First-principles data

According to GGA-PBEsol, BaAgCrTe3 (P21/m) (spins ferromagnetic) (remark: without LO-TO splitting) has a highest phonon wavenumber at q = 0 (without LO–TO splitting) of 219 1/cm.
According to GGA-PBEsol, V5Ta4 (P-3m1, no. 164) (remark: without LO-TO splitting) has a highest phonon wavenumber at q = 0 (without LO–TO splitting) of 233 1/cm.
According to CHGNet 0.3.0 (machine-learned potential), hcp Ru (P63/mmc, no. 194) (under biaxial strain of +1.6% in the (0001) plane) (remark: without LO-TO splitting) has a highest phonon wavenumber at q = 0 (without LO–TO splitting) of 107 1/cm.
According to MACE-MPA-0 (machine-learned potential), Ba7FeBi2O2 (I4/mmm) (remark: without LO-TO splitting) has a highest phonon wavenumber at q = 0 (without LO–TO splitting) of 160 1/cm.
According to EAM (force field), NiCo2Zr2 (Immm, no. 71) (remark: without LO-TO splitting) has a highest phonon wavenumber at q = 0 (without LO–TO splitting) of 324 1/cm.
At the GGA-PBEsol level, half-Heusler PbPtHf (remark: without LO-TO splitting) shows a highest phonon wavenumber at q = 0 (without LO–TO splitting) of 154 1/cm.
At the rVV10 level, C6H4N2Se (P21/c, no. 14) (under 1.5 GPa) (remark: without LO-TO splitting) shows a highest phonon wavenumber at q = 0 (without LO–TO splitting) of 3134 1/cm.
At the MACE-MPA-0 (machine-learned potential) level, ordered CdSe0.125Te0.875 (Pmm2, no. 25) (remark: without LO-TO splitting) shows a highest phonon wavenumber at q = 0 (without LO–TO splitting) of 163 1/cm.
At the PET-OMat-S (machine-learned potential) level, Cd2Hg2SSe2Te (Amm2) (remark: without LO-TO splitting) shows a highest phonon wavenumber at q = 0 (without LO–TO splitting) of 236 1/cm.
According to PET-OMat-S (machine-learned potential), Cs2Li4ReO6 (P-3m1) (remark: without LO-TO splitting) has a highest phonon wavenumber at q = 0 (without LO–TO splitting) of 722 1/cm.
At the HSE06 level, rock-salt SnP (Fm-3m, no. 225) (remark: without LO-TO splitting) shows a highest phonon wavenumber at q = 0 (without LO–TO splitting) of 116 1/cm.
At the PET-OMat-S (machine-learned potential) level, AlCdAg6 (P4/mmm, no. 123) (remark: without LO-TO splitting) shows a highest phonon wavenumber at q = 0 (without LO–TO splitting) of 191 1/cm.
According to PET-OMat-S (machine-learned potential), FeTi2Si2 (P4/mbm) (remark: without LO-TO splitting) has a highest phonon wavenumber at q = 0 (without LO–TO splitting) of 469 1/cm.
At the MACE-MPA-0 (machine-learned potential) level, AlPtCo5W (Amm2, no. 38) (remark: without LO-TO splitting) shows a highest phonon wavenumber at q = 0 (without LO–TO splitting) of 322 1/cm.
At the SevenNet-0 (machine-learned potential) level, YLuK2F8 (P4/mmm) (remark: without LO-TO splitting) shows a highest phonon wavenumber at q = 0 (without LO–TO splitting) of 427 1/cm.
At the rev-vdW-DF2 level, cinnabar-type HgSe (remark: without LO-TO splitting) shows a highest phonon wavenumber at q = 0 (without LO–TO splitting) of 204 1/cm. As measured, HgSe (F-43m) has a highest zone-centre phonon of 133 cm⁻¹ (90 K, Raman scattering).
At the GGA-PBEsol level, Y3PdIn5 (P-62m) (remark: without LO-TO splitting) shows a highest phonon wavenumber at q = 0 (without LO–TO splitting) of 171 1/cm.
At the PBEsol+D3 level, BaK2SiSe4 (I-42m, no. 121) (remark: without LO-TO splitting) shows a highest phonon wavenumber at q = 0 (without LO–TO splitting) of 407 1/cm.
At the GGA-PBEsol level, B2 NiMn (Pm-3m, no. 221) (remark: without LO-TO splitting) shows a highest phonon wavenumber at q = 0 (without LO–TO splitting) of 257 1/cm.
At the rVV10 level, SnH3BrClF (Pnma, no. 62) (remark: without LO-TO splitting) shows a highest phonon wavenumber at q = 0 (without LO–TO splitting) of 1941 1/cm.
According to r²SCAN+D3(BJ), C18H10Cl2 (P-1, no. 2) (under 6 GPa) (remark: without LO-TO splitting) has a highest phonon wavenumber at q = 0 (without LO–TO splitting) of 3247 1/cm.
According to SevenNet-l3i5+D3(BJ) (machine-learned potential), Zn3SiSe2F6 (P-3m1, no. 164) (remark: without LO-TO splitting) has a highest phonon wavenumber at q = 0 (without LO–TO splitting) of 692 1/cm.
According to PET-OMat-S (machine-learned potential), SnSc4C2Se (P-6m2, no. 187) (remark: without LO-TO splitting) has a highest phonon wavenumber at q = 0 (without LO–TO splitting) of 537 1/cm.
According to GGA-PBEsol, LiCuPdLa (R3m, no. 160) (remark: without LO-TO splitting) has a highest phonon wavenumber at q = 0 (without LO–TO splitting) of 434 1/cm.